Computed values

We ran PBE on ordered Cs0.25K0.75HgSb (P2/m) and found that its volume is 38.0 Å³/atom.
We ran PET-OMat-S (machine-learned potential) on GdC (Fm-3m) and found that its volume is 16.9 Å³/atom.
Experiment gives EuTl2 (P63/mmc) a volume of 29.14 Å³/atom (diffraction). We ran PBEsol on EuTl2 (P6_3/mmc) and found that its volume is 28.5 Å³/atom.
When TaSnSe4 (P2/m) is calculated with PBE+D3(BJ), the volume is 24.2 Å³/atom.
When HfZrCN (P-6m2) (2 + 2 superlattice) is calculated with PBE, the volume is 12.4 Å³/atom.
We ran PBEsol on ordered In0.25Ga0.5Al0.25As0.5P0.5 (Pm) (periodic 2/2 multilayer) and found that its volume is 22.7 Å³/atom.
When ZrSnSe2S2 (Cmm2) (2 + 2 superlattice) is calculated with PBEsol, the volume is 24.6 Å³/atom.
When PdPtGe2 (Pmc21) (1 + 1 superlattice) is calculated with MACE-MPA-0 (machine-learned potential), the volume is 16.6 Å³/atom.
Experimentally, NaTaO3 (Pnma) has a volume of 11.74 Å³/atom (diffraction). We ran SevenNet-0+D3(BJ) (machine-learned potential) on NaTaO3 (Amm2) (remark: doubtful) and found that its volume is 12.5 Å³/atom.
We ran PBEsol on La2MnCoSiGe (Pmm2) (periodic 1/1 multilayer) and found that its volume is 19.6 Å³/atom.
When Zr2Ta2C2PN (P4/mmm) (periodic 1/1 multilayer) is calculated with MACE-MPA-0 (machine-learned potential), the volume is 12.8 Å³/atom.
We ran PET-OMAD-S (machine-learned potential) on ordered Mo0.5W0.5GeSi (P4mm) (periodic 2/2 multilayer) and found that its volume is 14.1 Å³/atom.
When ordered Al0.5Ga0.5Sb0.25As0.75 (P3m1) (periodic 4/4 multilayer) is calculated with PBEsol, the volume is 24.3 Å³/atom.
When ordered Rb0.25Na0.25Li0.5Se (P-3m1) (periodic 2/2 multilayer) is calculated with PBEsol, the volume is 25.1 Å³/atom.
We ran WC on Cd3ZnS2TeSe (Pm) (1 + 1 superlattice) and found that its volume is 26.8 Å³/atom.
When ordered Si0.5Ge0.5 (I-4m2) (periodic 3/3 multilayer) is calculated with PBE, the volume is 22.1 Å³/atom.
We ran revPBE on ordered Mo0.5W0.5O3 (Fm-3m) (periodic 1/1 multilayer) and found that its volume is 14.1 Å³/atom.
We ran PET-MAD-S 1.6 (machine-learned potential) on InAlAsBi (Pmm2) and found that its volume is 30.0 Å³/atom.
In the lab, GaP (F-43m) shows a volume of 20.24 Å³/atom (diffraction). We ran PBE on wurtzite GaP and found that its volume is 20.8 Å³/atom.
We ran PBE on CrMoNi6 (Pmm2) (periodic 1/1 multilayer) and found that its volume is 11.5 Å³/atom.
We ran SevenNet-0 (machine-learned potential) on ordered In0.5Al0.5Sb0.25As0.5P0.25 (Pmm2) (periodic 1/1 multilayer) and found that its volume is 27.1 Å³/atom.
We ran PET-MAD-S 1.6 (machine-learned potential) on Zr2TaTiSi4 (Pm) (1 + 1 superlattice) and found that its volume is 16.2 Å³/atom.
When ordered W0.5Mo0.5STe (P3m1) is calculated with PBE+D3(BJ), the volume is 20.3 Å³/atom.
Experimentally, Ag2O (Pn-3m) has a volume of 17.50 Å³/atom (diffraction). We ran r2SCAN on Ag2O (Fm-3m) and found that its volume is 15.5 Å³/atom.